DFT results

We ran DFT (PBEsol) on Y-site La (La$_{\mathrm{Y}}$) in yttrium monobromide (YBr) (space group P$\bar{3}$m1) (dopant: La, 5.56%) (remark: doubtful: the cells may differ in a second way, such as a distortion that only some of them made, so their differences needn't come from the stated change) and found that its D(E) averaged from about 0.4 eV below to about 0.4 eV above E$_{F}$ is 0.944 states/eV per atom. We ran DFT (PBEsol) on Cu2Sb-type manganese aluminum germanide and found that its D(E) averaged from about 0.4 eV below to about 0.4 eV above E$_{F}$ is 0.551 states/eV per atom, its spin polarisation in the vicinity of the Fermi level is -40.47 % and its largest local spin magnetic moment μ$_{spin}$ is 1.748 μ_B. Experiment gives it an ordered moment of 1.4 μB (powder, for Mn, neutron diffraction). We ran DFT (PBE) on C-site F (F$_{\mathrm{C}}$) (next to 3 Mo and 3 Ti) in TiMo$_{3}$CN$_{3}$ (space group P3m1) (dopant: F, 25%) and found that its D(E) averaged from about 0.4 eV below to about 0.4 eV above E$_{F}$ is 0.480 states/eV per atom. We ran vdW-DF-C09 on P on a lattice site (P$_{\mathrm{Ge}}$) (site 2 of 2) in R8 germanium (site fraction 1/32) and found that its D(E) averaged from about 0.4 eV below to about 0.4 eV above E$_{F}$ is 0.187 states/eV per atom. We ran DFT (PBEsol) on C-site N (N$_{\mathrm{C}}$) in niobium hemicarbide (Nb$_{2}$C) (space group P$\bar{3}$m1) (dopant: N, 25%) and found that its D(E) averaged from about 0.4 eV below to about 0.4 eV above E$_{F}$ is 0.456 states/eV per atom. When a neutral vacant Zr site (Va$_{\mathrm{Zr}}$) in HfZrCN (space group P4/mmm) (supercell size: 32 atoms) is calculated with DFT (PBEsol), the D(E) averaged from about 0.4 eV below to about 0.4 eV above E$_{F}$ is 0.232 states/eV per atom. We ran DFT (LDA) on a neutral Al-on-Cu antisite (Al$_{\mathrm{Cu}}$) in CuSb$_{2}$AlTe$_{5}$ (space group P3m1) (supercell size: 36 atoms) (remark: doubtful: the average over energy may be far from the value at the Fermi level itself, and can even change the other way) and found that its D(E) averaged from about 0.4 eV below to about 0.4 eV above E$_{F}$ is 0.242 states/eV per atom. We ran r2SCAN+rVV10 on Mo-site In (In$_{\mathrm{Mo}}$) (site 3 of 3) in TiMo$_{3}$N$_{2}$ (space group Imm2) (dopant: In, 16.7%) and found that its D(E) averaged from about 0.4 eV below to about 0.4 eV above E$_{F}$ is 0.539 states/eV per atom. We ran DFT (LDA) on a neutral Ge-on-Mo antisite (Ge$_{\mathrm{Mo}}$) in MoGeSi (space group I4mm) (supercell size: 27 atoms) and found that its D(E) averaged from about 0.4 eV below to about 0.4 eV above E$_{F}$ is 0.284 states/eV per atom. When Ge$_{2}$SiC (space group R3m) is calculated with DFT (PBE), the D(E) averaged from about 0.4 eV below to about 0.4 eV above E$_{F}$ is 0.113 states/eV per atom. When C-site Cl (Cl$_{\mathrm{C}}$) (next to 3 Nb and 3 V) in Nb$_{3}$VC$_{2}$N$_{2}$ (space group P3m1) (dopant: Cl, 12.5%) is calculated with DFT (PBE), the D(E) averaged from about 0.4 eV below to about 0.4 eV above E$_{F}$ is 0.416 states/eV per atom. When Si-site Sn (Sn$_{\mathrm{Si}}$) in CoNi$_{3}$Si$_{8}$ (space group Pm$\bar{3}$m) (site fraction 1/16) is calculated with DFT (PBEsol), the D(E) averaged from about 0.4 eV below to about 0.4 eV above E$_{F}$ is 0.232 states/eV per atom. We ran DFT (r2SCAN) on a neutral N interstitial in NbVN2 (space group Pmm2) (32-atom cell) and found that its D(E) averaged from about 0.4 eV below to about 0.4 eV above E$_{F}$ is 0.170 states/eV per atom. When Bi substituting for S in TaMoS2Se2 (space group P-6m2) (1 in 8) is calculated with DFT (LDA), the D(E) averaged from about 0.4 eV below to about 0.4 eV above E$_{F}$ is 0.319 states/eV per atom. We ran PBE+rVV10L on orthorhombic TiNiSi and found that its D(E) averaged from about 0.4 eV below to about 0.4 eV above E$_{F}$ is 0.558 states/eV per atom. We ran DFT (LDA) on Heusler NbRu$_{2}$Al and found that its D(E) averaged from about 0.4 eV below to about 0.4 eV above E$_{F}$ is 0.131 states/eV per atom. We ran DFT (PBEsol) on Zn substituting for Ni in B2 NiAl (space group Pm-3m) (1 in 16) and found that its D(E) averaged from about 0.4 eV below to about 0.4 eV above E$_{F}$ is 0.392 states/eV per atom. We ran DFT (LDA) on Li-site Cd (Cd$_{\mathrm{Li}}$) in LiZrSiP (space group P4/nmm) (site fraction 1/8) and found that its D(E) averaged from about 0.4 eV below to about 0.4 eV above E$_{F}$ is 0.226 states/eV per atom. When AuSb2 (space group Pa-3) is calculated with DFT (PBEsol), the D(E) averaged from about 0.4 eV below to about 0.4 eV above E$_{F}$ is 0.408 states/eV per atom. When Au substituting for Ni in CoNiSi4 (space group R-3m) (1 in 4) is calculated with DFT (r2SCAN), the D(E) averaged from about 0.4 eV below to about 0.4 eV above E$_{F}$ is 0.161 states/eV per atom. We ran DFT (r2SCAN) on a neutral vacant Lu site (Va$_{\mathrm{Lu}}$) in Lu$_{2}$AlGaB$_{8}$ (space group Amm2) (supercell size: 24 atoms) and found that its D(E) averaged from about 0.4 eV below to about 0.4 eV above E$_{F}$ is 0.139 states/eV per atom. When a neutral S-on-Mo antisite (S$_{\mathrm{Mo}}$) in VMoSTe$_{3}$ (space group P3m1) (supercell size: 24 atoms) is calculated with r2SCAN+rVV10, the D(E) averaged from about 0.4 eV below to about 0.4 eV above E$_{F}$ is 0.380 states/eV per atom, the spin polarisation in the vicinity of the Fermi level is 11.97 %, the net spin magnetisation per cell is 5.761 μ_B and the largest local spin magnetic moment μ$_{spin}$ is 1.185 μ_B. When Nb$_{2}$CAs MAX phase is calculated with WC, the D(E) averaged from about 0.4 eV below to about 0.4 eV above E$_{F}$ is 0.350 states/eV per atom. When Ru2RhPt (space group P3m1) is calculated with DFT (r2SCAN), the D(E) averaged from about 0.4 eV below to about 0.4 eV above E$_{F}$ is 1.142 states/eV per atom. When N-site S (S$_{\mathrm{N}}$) (site 1 of 6) in ScTiN$_{2}$ (space group P3m1) (dopant: S, 16.7%) is calculated with DFT (PBEsol), the D(E) averaged from about 0.4 eV below to about 0.4 eV above E$_{F}$ is 0.318 states/eV per atom. We ran DFT (r2SCAN) on FeB-type titanium monosilicide and found that its D(E) averaged from about 0.4 eV below to about 0.4 eV above E$_{F}$ is 0.372 states/eV per atom. When ordered Ta$_{0.25}$Nb$_{0.75}$N (space group P$\bar{6}$m2) is calculated with PW91, the D(E) averaged from about 0.4 eV below to about 0.4 eV above E$_{F}$ is 0.200 states/eV per atom. When ZrTiVN$_{3}$ (space group P3m1) is calculated with DFT (LDA), the D(E) averaged from about 0.4 eV below to about 0.4 eV above E$_{F}$ is 0.517 states/eV per atom. We ran DFT (PBE) on Ge$_{5}$C$_{3}$ (space group Pmm2) and found that its D(E) averaged from about 0.4 eV below to about 0.4 eV above E$_{F}$ is 0.114 states/eV per atom. We ran DFT (r2SCAN) on W-site Re (Re$_{\mathrm{W}}$) (next to 6 Ge and 4 Si) in WSiGe (space group Pmmn) (site fraction 1/8) and found that its D(E) averaged from about 0.4 eV below to about 0.4 eV above E$_{F}$ is 0.165 states/eV per atom. We ran DFT (PBE) on Si-site As (As$_{\mathrm{Si}}$) in Cr3Si-type trimolybdenum silicide (site fraction 1/8) and found that its D(E) averaged from about 0.4 eV below to about 0.4 eV above E$_{F}$ is 0.511 states/eV per atom. When Hf-site Zr (Zr$_{\mathrm{Hf}}$) (4-fold site) in Hf$_{3}$Ge$_{2}$ (space group P4/mbm) (site fraction 1/18) is calculated with DFT (PBEsol), the D(E) averaged from about 0.4 eV below to about 0.4 eV above E$_{F}$ is 0.640 states/eV per atom.